DFT results

* iodargyrite (silver monoiodide), cell and ions relaxed in r2SCAN+rVV10: DD-r2SCANH with spin-orbit coupling calculated minimum direct band gap 2.98 eV; vs lab value: band gap = 2.8 eV
* Cd4As2Br3 [Pa-3], cell and ions relaxed in r2SCAN+rVV10: PBE0 calculated minimum direct band gap 2.52 eV
* carobbiite (potassium fluoride), using the r²SCAN-relaxed structure: HSE06 with spin-orbit coupling calculated minimum direct band gap 8.24 eV; vs lab value: band gap = 10.7 eV (rocksalt)
* CeOs4P12 [Im-3]: PBE+D3 calculated minimum direct band gap 0.24 eV; vs lab value: optical gap = 0.3 eV (filled skutterudite, optical)
* Li2In2GeSe6 [Cc]: HSE06+D3 calculated minimum direct band gap 2.09 eV; vs lab value: band gap = 2.3 eV (powder)
* M'-YTaO4 [P2/c], on the r2SCAN structure: G₀W₀@r2SCAN calculated minimum direct band gap 6.74 eV; vs lab value: YTaO4 (C2/c): band gap = 5.0 eV (transmittance)
* Na2Ti3O7 (disodium trititanate) [P21/m]: SCAN calculated minimum direct band gap 3.60 eV; vs lab value: optical gap = 3.7 eV (pristine, undoped, UV-vis diffuse reflectance)
* TaCl5 (tantalum(V) chloride) [C2/m]: HSEsol calculated minimum direct band gap 4.09 eV
* cubic boron monoarsenide [F-43m], using the r²SCAN-relaxed structure: QSGW calculated minimum direct band gap 4.52 eV; vs lab value: smallest direct gap = 4.12 eV (298 K, ellipsometry)
* olivine dimagnesium silicate: B3LYP calculated minimum direct band gap 6.99 eV; vs lab value: band gap = 8.8 eV (forsterite, olivine, approximate)
* tetragonal bismuth(III) oxybromide [P4/nmm], cell and ions relaxed in r2SCAN+rVV10: HSE06 with spin-orbit coupling calculated minimum direct band gap 2.88 eV; vs lab value: smallest direct gap = 3.0 eV (293 K, optical absorption)
* Li2O (dilithium oxide) [Fm-3m], using the r²SCAN-relaxed structure: B3LYP calculated minimum direct band gap 7.75 eV